Computed values

MACE-MPA-0 (machine-learned potential) run on SnMn2CoO6 (#146) finished: volume = 11.1 Å³/atom
rigid-ion Morse (force field) run on ordered Ge0.5Si0.5O2 (#65), uniaxial strain ∥ [010]: +3%, transverse dimensions constant finished: frequency of the lowest Γ-point optical mode (negative values denote imaginary frequencies) = 157.8 1/cm
GFN1-xTB (tight binding) run on Ge3Si (R3m), -1% biaxial strain in the (10-10) plane (remark: without LO-TO splitting) finished: top zone-centre optical mode = 330 1/cm
r²SCAN run on HfSe2, sheet finished: IP = 5.94 eV
PW91 run on TaBiCs4F12 (#164) finished: formation energy = -3.10 eV atom⁻¹
GGA-PBEsol run on bcc barium metal finished: C44 = 11.26 GPa, VRH Poisson's ratio = 0.219, aggregate compressional wave velocity VP = 2.135 km/s, transverse wave speed cT in a polycrystalline solid = 1.281 km/s, Debye temperature from elastic constants = 108.7 K; vs measured: C44 = 9.5 GPa (single crystal), Poisson's ratio = 0.28 (A2, 298 K), longitudinal speed of sound = 2.16 km/s, transverse speed of sound = 1160 m/s (W type (bcc)), Debye temperature = 110 K (compiled low-temperature limit)
r²SCAN run on Sn2Mg3O5 (#71) (remark: doubtful: it includes the strain energy of another functional's geometry) finished: formation energy = -2.18 eV atom⁻¹
LDA run on lanthanum monoselenide (#225), constrained to the LaS lattice (remark: without LO-TO splitting) finished: top zone-centre optical mode = 231 1/cm
PBE+U run on Mo2CrAgO8 (#15) finished: net spin moment = 0.00 Bohr magnetons per atom
GW (G0W0@PBE) run on rock-salt lithium chloride (#225) finished: calculated direct band gap = 9.167 eV; vs measured: band gap = 9.4 eV
PET-MAD-S 1.6 (machine-learned potential) run on Al4TaTi (#38), [010] axis strained uniaxially by -1% finished: volume = 15.6 Å³/atom
GGA-PBEsol run on RuTiSr2O6 (#123), -1.2% equibiaxial strain in (100) (remark: doubtful) finished: volume = 11.7 Å³/atom